Nb2Ir2GaBi [I-42d, no. 122], on the lattice of Nb2Co2GaBi by r²SCAN => G_H 86.15 GPa, Hill-averaged Young's modulus 237.5 GPa, stiffness matrix element C11 425.6 GPa, stiffness matrix element C12 275.3 GPa, stiffness matrix element C13 275.3 GPa
BaCu3O4 [Cmmm], +1.5% uniaxial strain along [001] by HSE (remark: doubtful) => max. atomic spin moment m_s 0.647 μB
Cs3RbBr4 [Im-3m] by LDA => reciprocal of the direction-averaged inverse hole effective mass 1.285 mₑ
Bi6Se4S2Te3 [C2/m, no. 12] by LDA (remark: doubtful: it includes the strain energy of another functional's geometry) => energy relative to the Cm ordering 0.387 meV per atom
Nb8Al [I4/mmm, no. 139] by r²SCAN => DOS within ~0.2 eV of E_F 1.025 states/eV per atom
MnGeTe4 [C2/m, no. 12] by r2SCAN+rVV10 => net magnetization 0.43 μB/atom
Fe11Si [Cmmm, no. 65], spins ferromagnetic by PBEsol+SOC => net magnetization 1.85 μB/atom
W2Pt2S3Se5 [Pm, no. 6] by LDA => E_form -0.48 eV per atom
SnGe7 [P-4m2, no. 115] by HSE => computed direct band gap 0.320 eV [expt.: SnGe7 (alloy, Fd-3m): band gap 0.44 eV (film, 295 K, micro-photoluminescence peak of the direct band-edge emission)]
TiAl3-type VPt3 by PBEsol+DMFT => maximum long-time d-shell magnetic moment in the paramagnetic phase 0.608 μB, largest instantaneous d-electron local moment 1.953 μB, quasiparticle mass enhancement 1/Z 1.370
CsCl-type cobalt monosilicide [Pm-3m, no. 221], -1% uniaxial strain along [111] by GGA-PBEsol => atomic volume 10.4 Å^3/atom
TiTa4Cr5 [P4/mmm] by r²SCAN => density ρ 11.82 g/cm^3, mean nearest-neighbour (NN) spacing 2.658 Å, a 3.076 Å, c lattice constant 15.32 Å, mean Cr-site bond distance (CN = 8) 2.660 Å
tin selenide [P63/mmc, no. 194] by LDA => bulk elastic modulus 53 GPa [expt.: SnSe (Pnma): bulk modulus 31 GPa (isothermal)]
Zn2SbV3O8 [R-3m] by PET-OMat-S (machine-learned potential) (remark: not the ground state) => bulk elastic modulus 139 GPa
ZrNb3Co [R3m, no. 160] by r²SCAN => atomic volume 17.0 Å^3/atom
Sc2ZnS [Cmcm, no. 63] by PET-OMat-S (machine-learned potential) => E_form -1.11 eV per atom
Sc6TeSe4 [C2/m, no. 12] by BEEF-vdW (remark: doubtful: it includes the strain energy of another functional's geometry) => E_form -1.28 eV per atom
Ta5Au [C2/m, no. 12] by EAM (force field) (remark: doubtful: it relaxed to a cell whose proportions differ from the given one's by over 8%; without LO-TO splitting) => highest optical phonon frequency at Γ 158 1/cm
Sr3RuFe2O9 [P-3m1, no. 164] by r²SCAN => net magnetization 0.76 μB/atom
Be2Ge2P3Sb [C2, no. 5] by GGA-PBEsol (remark: doubtful) => ε(0) 14.1
In2YAl2N5 [I-4m2, no. 119] by GGA-PBEsol => computed direct band gap 0.995 eV
Sc2Ir3Pb2 [R3m] by r²SCAN => atomic volume 19.2 Å^3/atom
Li3CdIr4Rh4Al4 [P-43m, no. 215] by SOGGA => E_form -0.46 eV per atom
Li2ReI6 [P-31m] by MGGAC (remark: not the ground state) => max. atomic spin moment m_s 2.427 μB